## FeSbO4 (space group I41md)
r²SCAN results
largest spin moment on one atom: 4.120 μB

## CuMn2AsSe4 (space group Cm)
DFT-LDA results
largest spin moment on one atom: 4.294 μB

## MnCrSi2 (space group Pmn21), with the lattice vectors of TiMnSi2
GGA-PBEsol results
largest spin moment on one atom: 1.635 μB

## FeF3 (space group Pm-3m), +1.6% equibiaxial strain in (001)
HSEsol results
largest spin moment on one atom: 4.424 μB
measured: unstrained FeF3 (Fd-3m): ordered moment 3.32 μB (for Fe, by neutron scattering)

## NiFe6O8 (space group P-1)
r²SCAN results
largest spin moment on one atom: 3.880 μB

## VTa3O8 (space group P2/m), +2% equibiaxial strain in (001)
HSEsol results
largest spin moment on one atom: 2.247 μB

## KNiInF6 (space group Imma)
PBE+U results
largest spin moment on one atom: 1.840 μB

## PbVO3 (space group P4mm), +1.5% biaxial strain in the (001) plane
r²SCAN results
largest spin moment on one atom: 0.988 μB
energy relative to the unstrained cell: 3.294 meV/atom
mean in-plane stress, positive in tension: 2.490 GPa